LDA run on Al3B5As8 [No. 8], +2% biaxial strain in the (010) plane finished: V/N = 17.3 Å³/atom
SevenNet-0 (machine-learned potential) run on AlTaS4 [No. 65] finished: V/N = 19.9 Å³/atom
PBEsol run on L12 NbZn3 [Pm-3m] finished: V/N = 14.6 Å³/atom; vs experiment: volume = 15.22 Å³/atom (diffraction)
PBEsol run on MgZnO2 [No. 156] finished: V/N = 9.5 Å³/atom